DFT results

DFT (PBE) run on NaAgSe (space group P4/nmm, tetragonal), biaxial ε_∥ = -1.5%, (001) plane (remark: doubtful: the pseudopotential, basis or grid may have caused an error; without LO-TO splitting) finished: highest-frequency Γ mode without LO–TO splitting = 166 cm-1
DFT (PBE) run on YFeCo3B (space group P6/mmm) finished: E_f = -0.33 eV/atom
DFT-LDA run on rock-salt PbTe (space group Fm-3m) finished: calculated lowest direct bandgap = 0.577 eV; vs observed: smallest direct gap 0.32 eV (rocksalt, 300 K, direct)
WC run on Ba2AuGaO4 (space group P4/mmm, tetragonal) (remark: doubtful: it includes the strain energy of another functional's geometry) finished: E_f = -1.66 eV/atom
SCAN run on Mo4S5Se3 (space group P3m1), -2.4% biaxial strain in the (0001) plane finished: reciprocal of the direction-averaged inverse hole effective mass = 1.230 m₀
HSE06 hybrid DFT run on GeBi2Te4, atomically thin sheet, ε_biax = +1% in plane (remark: doubtful) finished: ionization potential (IP) = 4.85 eV
DFT (PBEsol) run on In2GaAlO6 (space group R3, rhombohedral), biaxial ε_∥ = +1.5%, (11-20) plane finished: a = 5.279 Å, unit cell dimension c = 13.96 Å, mass per unit volume = 6.331 g/cm^3, average distance from each atom to its closest neighbor = 1.982 Å, min. Al–1NN distance = 1.922 Å, first-shell Al bond distance (max.) = 1.989 Å
DFT-LDA run on ScCoH2 (space group Pmmm, orthorhombic) finished: density of states within about 0.2 eV of the Fermi energy = 0.635 states/eV per atom, average band velocity magnitude at E_F = 2.932 10⁵ m/s, largest atomic spin magnetic moment = 0.000 μB
r2SCAN meta-GGA run on Ru9Rh (space group P-6m2, hexagonal) finished: density of states within about 0.2 eV of the Fermi energy = 0.828 states/eV per atom
rev-vdW-DF2 run on AlN, sheet finished: ionization potential (IP) = 5.47 eV
PET-OMAD-S+D3(BJ) (machine-learned potential) run on WMoS2Se2 (space group P-6m2, hexagonal), biaxial ε_∥ = +1%, (0001) plane (remark: without LO-TO splitting) finished: highest-frequency Γ mode without LO–TO splitting = 445 cm-1
DFT (PBE) run on Fe2Co3Pt3 (space group P-4m2) finished: a = 3.742 Å, unit cell dimension c = 7.492 Å, mass per unit volume = 13.83 g/cm^3, average distance from each atom to its closest neighbor = 2.606 Å, min. Fe–1NN distance = 2.591 Å, first-shell Fe bond distance (max.) = 2.705 Å
PET-OMat-S (machine-learned potential) run on Co2Pd2Ni (space group R3m) finished: V/N = 12.8 Å3/atom
PET-OMAD-S (machine-learned potential) run on Al4P3As (space group Amm2, orthorhombic) finished: bulk modulus B_0 = 79 GPa
DFT-LDA run on Mo2SSe3 (space group P3m1, trigonal), uniaxial strain ∥ [0001]: +1.2% finished: reciprocal of the direction-averaged inverse hole effective mass = 1.203 m₀
r2SCAN+D3(BJ) run on Se (selenium) (space group P3121, trigonal), +2% strain along [11-20], no Poisson relaxation (remark: doubtful: it relaxed to a cell whose proportions differ from the given one's by over 8%) finished: reciprocal of the direction-averaged inverse hole effective mass = 0.385 m₀, strain energy = 0.297 meV per atom, σ (uniaxial, tension positive) = 0.389 GPa; vs observed: unstrained Se (trigonal, P3121): hole mass 1.4 m_e (density-of-states)
PET-OMAD-S (machine-learned potential) run on Hf3Ti2N5 (space group R-3m, rhombohedral), uniaxial strain ∥ [0001]: +2% finished: strain energy = 3.265 meV per atom, σ (uniaxial, tension positive) = 5.083 GPa
MACE-MPA-0 (machine-learned potential) run on Nb3MoN4 (space group Pm-3m, cubic) finished: elastic stiffness c11 = 581.0 GPa, elastic stiffness c12 = 200.0 GPa, elastic stiffness c44 = -5.72 GPa
SCAN run on CsCl-type AuZn finished: density of states within about 0.2 eV of the Fermi energy = 0.224 states/eV per atom, average band velocity magnitude at E_F = 15.76 10⁵ m/s
PET-OMat-S (machine-learned potential) run on InGaAl4Sb6 (space group P3m1, trigonal) finished: elastic stiffness c44 = 22.82 GPa
GLLB-SC run on TiSiC2 (space group P63mc), +0.8% uniaxial strain along [0001] finished: calculated band gap = 1.99 eV
PET-OMat-S (machine-learned potential) run on W2PtNi (space group Pmmm, orthorhombic) finished: wavenumber of the lowest-lying optical phonon at the Brillouin zone centre (negative if imaginary) = 76.07 cm-1
PET-MAD-S 1.6 (machine-learned potential) run on YGaAl2N4 (space group P3m1, trigonal) finished: wavenumber of the lowest-lying optical phonon at the Brillouin zone centre (negative if imaginary) = 63.82 cm-1
PET-OMat-S (machine-learned potential) run on body-centered cubic tantalum finished: bulk modulus B_0 = 187 GPa; vs observed: bulk modulus 196.3 GPa
DFT (PBEsol) run on Mn2NH (space group R-3m, rhombohedral) finished: V/N = 7.4 Å3/atom
PBEsol+D3(BJ) run on MgSiCSe (space group R3m, rhombohedral) (remark: doubtful: the gap is so narrow that the bands may be inverted) finished: CBM effective mass = 0.12 m₀
MACE-MPA-0 (machine-learned potential) run on Ta3Mo2C5 (space group Immm, orthorhombic) finished: V/N = 11.0 Å3/atom
r2SCAN meta-GGA run on scheelite-type potassium pertechnetate (space group I41/a, tetragonal), external pressure of 9 GPa finished: calculated lowest direct bandgap = 3.490 eV
SevenNet-0 (machine-learned potential) run on ScAl2N3 (space group Cm), +1.2% uniaxial strain along [100] finished: V/N = 11.9 Å3/atom
DFT (PBE) run on CaNaO2 (space group P4/mmm, tetragonal) (remark: doubtful) finished: density of states within about 0.4 eV of the Fermi energy = 1.070 states/eV per atom
DFT (PBEsol) run on Ru3Pd2Ge2Si3 (space group Cmmm, orthorhombic), external pressure of 1.5 GPa finished: V/N = 13.3 Å3/atom
DFT (PBE) run on delta-Ni3Sb, uniaxial strain ∥ [001]: -2% finished: V/N = 12.9 Å3/atom; vs observed: unstrained Ni3Sb (Pmmn): volume 13.02 Å³/atom (diffraction)